1. Tl$_{3}$CuNb$_{2}$Se$_{12}$ (P2$_{1}$/c): HSE06, corrected for spin-orbit coupling (remark: it relaxed far from the starting structure) calculated E$_{g}$ (direct) 1.74 eV
2. Be (P63/mmc): rev-vdW-DF2 average volume per atom 7.9 Å³/atom [experimental value: volume 8.11 Å³/atom (diffraction)]